Computed values

Q: What does PET-OMAD-S (machine-learned potential) give for zinc telluride (ZnTe) [P6_3mc] (remark: without LO-TO splitting)?
A: The top optical phonon is 197 cm⁻¹.
Experiment gives ZnTe (F-43m) a highest zone-centre phonon of 176.8 cm⁻¹ (inelastic neutron scattering at room temperature).

Task: estimate the r²SCAN result for PbCdTe2 [R-3m] (+1.2% uniaxial strain along [0001]).
Answer: lattice constant a 4.443 Å, lattice constant c 22.11 Å, density 7.576 g/cm³, mean distance to the nearest neighbour 3.114 Å, shortest distance from Te to its first shell of neighbours 3.067 Å and longest distance from Te to its first shell of neighbours 3.255 Å

Task: estimate the GGA-PBEsol result for a 2D form of indium(III) chloride (InCl3).
Answer: mean in-plane Young's modulus of the sheet 17.51 N/m

Task: estimate the DFT-LDA result for Ga2TeSe [R3m] (-1.2% biaxial strain parallel to (0001)).
Answer: lowest optical phonon at the zone centre (negative if imaginary) 52.58 cm⁻¹

Task: estimate the DFT-LDA result for B27 titanium monosilicide (uniaxial [100] strain of -3.6%, laterally clamped).
Answer: density of states within about 0.2 eV of the Fermi level 0.285 states/eV per atom, energy relative to the unstrained cell 15.52 meV/atom and uniaxial stress, positive in tension -9.647 GPa

Q: What does optB88-vdW give for IrPd3GeSi3 [Pm]?
A: The energy of formation is -0.4 eV per atom.

Task: estimate the PET-OMat-S (machine-learned potential) result for Ga4Al4N7As [Cm].
Answer: shear modulus (Hill average) 86.31 GPa, Young's modulus (Hill average) 216.8 GPa, Poisson's ratio (Hill average) 0.256, Vickers hardness (empirical estimate) 13.03 GPa, longitudinal speed of sound in a polycrystal 7.490 km/s and transverse speed of sound in a polycrystal 4.290 km/s

Task: estimate the GGA-PBE result for FeCo6Pt [P4/mmm] (-0.75% biaxial strain parallel to (110)).
Answer: net moment 1.6 μB per atom